| Formula | Symmetry | System | Theory | Remark | Result | experiment |
|---|---|---|---|---|---|---|
| CeIr₂ | Fd-3m | - | LDA | - | lattice constant a 7.482 Å | a = 7.571 Å (C15 Cu2Mg type) |
| Nb₂SnC MAX phase | P6₃/mmc | - | vdW-DF2 | - | formation energy -0.23 eV/atom | - |
| FeSi-type RuGe | - | - | revPBE+D3 | - | lattice constant a 4.810 Å | a = 4.85 Å (cubic) |
| CaSnO3 | Pnma | - | SCAN | - | elastic constant C33 262 GPa; elastic constant C44 80.9 GPa; elastic constant C66 101 GPa | - |
| LiLuF₄ | I4₁/a | - | r2SCAN | - | cohesive energy 5.58 eV per atom | - |
| alpha-ZrW₂O₈ | - | structure from r2SCAN relaxation | DD-RSH-CAM with spin-orbit coupling | - | calculated least direct gap 7.22 eV | band gap = 4.0 eV |
| Y3Ga5O12 | Ia-3d | - | r2SCAN+D3 | - | static dielectric constant 12.3 | static permittivity = 11.56 (ceramic, sintered at 1500 C) |
| Mg2Si | Fm-3m | - | PET-OMATPES (a learned potential that was trained on r2SCAN), at its own relaxed structure and not DFT's | - | formation energy -0.20 eV/atom | formation enthalpy = -67 kJ/mol |
| ReSi | P213 | on the r2SCAN structure | RPA | - | formation energy -0.24 eV/atom | formation enthalpy = -42.6 kJ/mol (298 K) |
| La₂Zr₂O₇ pyrochlore | - | - | revTPSS | - | lattice constant a 10.812 Å | a = 10.795 Å (powder XRD at ambient conditions) |
| tetragonal AgGaS₂ | - | - | r2SCAN | of the electrons alone, at long wavelengths | refractive index 2.49; birefringence 0.0568 | refractive index = 2.4 (chalcopyrite, mid-infrared), size of the birefringence = 0.053 (single crystal, negative uniaxial) |
| Fe2GeO4 | Fd-3m | - | MS2 | - | lattice constant a 8.093 Å | a = 8.409 Å (spinel, natural brunogeierite) |
| B33 HfPt | - | - | AM05 | - | formation energy -1.10 eV/atom | formation enthalpy = -226 kJ/mol (experimental value quoted from Gachon et al.) |
| chalcopyrite CuGaS2 | I-42d | - | r2SCAN+D4 | - | highest phonon at Γ with LO-TO splitting 396 cm⁻¹ | - |
| CsInCl₃ | I4/m | - | r2SCANh | - | calculated band gap 2.88 eV | optical gap = 2.9 eV (charge-ordered distorted double perovskite, 300 K, optical absorbance in diamond anvil cell) |
| RbPSe6 | Pca21 | - | BEEF-vdW | - | calculated band gap 1.81 eV | - |
| vacancy-ordered double perovskite Cs₂TeBr₆ | - | at the r2SCAN+rVV10 geometry | B3LYP | - | calculated band gap 2.91 eV | optical gap = 1.9 eV (powder, absorption edge) |
| Na2SrGeS4 | R3c | - | r2SCAN | - | volume 23.5 Å³/atom | volume = 23.15 Å³/atom (296 K, diffraction) |
| Li₂PbGeS₄ | I-42m | - | LAK | - | formation energy -0.99 eV/atom | - |
| Na₂In₂GeSe₆ | Cc | - | r2SCAN | - | lattice constant a 12.728 Å; lattice constant b 8.281 Å; lattice constant c 12.948 Å; cell angle β 108.53 degrees | - |
| α-Zr | - | - | PBEsol | - | elastic constant C33 172 GPa; elastic constant C44 21.8 GPa; elastic constant C66 41.8 GPa | C33 = 171.6 GPa (α, single crystal, 73 K), C44 = 32 GPa (hexagonal, single crystal, 293 K), C66 = 36 GPa (hexagonal, single crystal) |
| D023 HfAl₃ | I4/mmm | - | BEEF-vdW | - | formation energy -0.40 eV/atom | formation enthalpy = -148 kJ/mol (powder, 300 K, high-temperature direct drop calorimetry) |
| B2 ScRh | - | - | PBE+D3 | - | volume 16.2 Å³/atom | volume = 16.45 Å³/atom (diffraction) |
| LaVI₅O₁₆ | P2₁/c | - | HSEsol | - | magnetic moment 0.04 μB/atom | - |